Experiment gives GeO2 (rutile, P42/mnm) a band gap of 4.68 eV (10 K, optical absorption). We ran r²SCAN on α-cristobalite GeO2 and found that its calculated least direct gap is 4.20 eV. When Ag2Nb3TeS6 [Amm2] is calculated with r²SCAN, the density is 5.70 g/cm³, the energy above competing phases is -27 meV/atom, the cohesive energy is 4.72 eV/atom and the states at Fermi level is 0.33 per eV per atom. When Li4TcO5 [I4/m] is calculated with PBEsol, harmonic, the lowest optical phonon at Γ (negative if imaginary) by PBEsol is 184 cm⁻¹, the highest phonon at Γ without the LO shift by PBEsol is 713 cm⁻¹, the lowest phonon among the waves that double the cell (negative if imaginary) by PBEsol is 81 cm⁻¹, the most imaginary phonon (negative, or 0 if there is none) by PBEsol is 0 cm⁻¹, the top of the phonon spectrum by PBEsol is 739 cm⁻¹ and the mean phonon frequency by PBEsol is 382 cm⁻¹. We ran r2SCAN+rVV10 on K5Pd2As2 [Cmcm, no. 63] (wavelength: 633, thickness: 10) and found that its yellowness b* is -4, its chroma C* is 5, its share of sunlight that a flat surface absorbs is 70 %, its transmittance of daylight through a film 10 nm thick is 61 %, its width of the hyperbolic range of photon energy is 0.48 eV and its contrast of the reflectance between polarisations at 633 nm is 5 points. We ran r2SCAN+rVV10 on Ba10Te8I9Cl3 [P4, no. 75] and found that its volume is 38.2 Å³ per atom. We ran at 0 K, r2SCAN on Tl2ZnI4 [P2_1, no. 4] and found that its largest clamped Pockels coefficient r is 8.97 pm/V, its clamped n³r in the best direction is 91.3 pm/V and its largest clamped n³r over the permittivity along the field is 6.44 pm/V. When YIr4Cd [F-43m] is calculated with PBE, the volume is 17.7 Å³ per atom. We ran r²SCAN on NaBaIrH6 [F-43m, no. 216] and found that its volume is 13.1 Å³ per atom. Experimentally, AgZnPO4 (P21/c) has a volume of 14.08 Å³/atom (296 K, diffraction). When AgZnPO4 [I-4, no. 82] is calculated with r²SCAN, the volume is 13.5 Å³ per atom. We ran r²SCAN on LiCu3Te2 [I-42d, no. 122] and found that its density is 6.41 g/cm³ and its cohesive energy is 3.19 eV/atom. When Mg2RhAs [F-43m, no. 216] is calculated with PBEsol, the net moment is 0.00 μB per atom. When NaScS2 [R-3m] is calculated with HSE06, the calculated band gap is 2.71 eV. We ran HSE06 on RbAcO2 [P6_3/mmc, no. 194] and found that its volume is 21.4 Å³ per atom. When Cs4HgS2 [P3m1, no. 156] is calculated with HSE06, the calculated least direct gap is 2.15 eV. We ran HSE06 on NaHg2TaF8 [P-31c] and found that its calculated least direct gap is 5.74 eV and its density is 4.94 g/cm³. When ScMoB4 [Immm, no. 71] is calculated with linear response in r2SCAN, the electron-phonon coupling λ is 0.46.